PBE predicts that cubic Co1 S6 Sr2 W1 in Fm-3m (P = 8 GPa) (remark: doubtful) has a density of states within about 0.2 eV of the Fermi level of 0.356 states/eV per atom and a spin polarisation near the Fermi level of 16.57 %.

LDA predicts that 1T-titanium diselenide ((0001) plane strained biaxially by -1.6%) has a volume of 19.9 Å³/atom. Measurements on unstrained TiSe2 (P-3m1) find a volume of 21.60 Å³/atom (diffraction).

vdW-DF-cx predicts that hexagonal Nb1 Se4 W1 in P-6m2 has a density of states within about 0.2 eV of the Fermi level of 0.466 states/eV per atom.

PBEsol predicts that orthorhombic Au1 In1 O4 Sn1 in Pmc21 (remark: doubtful: it includes the strain energy of another functional's geometry) has an energy of formation of -1.12 eV/atom.

r2SCAN gives rhombohedral zinc selenide in R3m ((0001) plane strained biaxially by +1.5%) a hole mass (harmonic mean over directions) of 0.302 m_e. Measurements on unstrained ZnSe (F-43m) find a hole mass of 0.6 m_e (density-of-states).

rev-vdW-DF2 predicts that orthorhombic Au1 Na1 Se1 in Cmme (remark: doubtful: it includes the strain energy of another functional's geometry) has an energy of formation of -0.39 eV/atom.

PBE predicts that tetragonal Hf1 N2 Ti1 in P4/mmm (P = 6 GPa) has a volume of 10.6 Å³/atom.

PBE predicts that tetragonal Bi5 Mn10 Nb1 in I422 has a volume of 19.2 Å³/atom.

r2SCAN predicts that NaCl-type cadmium telluride ((001) in-plane biaxial strain of -4.5%, no out-of-plane cell relaxation) has a mean distance to the nearest neighbour of 2.905 Å, a shortest distance from Te to its first shell of neighbours of 2.905 Å and a longest distance from Te to its first shell of neighbours of 3.042 Å.

HSE06@PBE predicts that orthorhombic Al2 Ga1 Sb3 in Imm2 has a calculated band gap of 1.26 eV.

PBE gives rhombohedral Pb1 S2 Zn1 in R3m a hole mass (harmonic mean over directions) of 0.639 m_e.

PBE predicts that orthorhombic Fe2 H2 Hf1 Ti1 in Amm2 has a volume of 10.4 Å³/atom.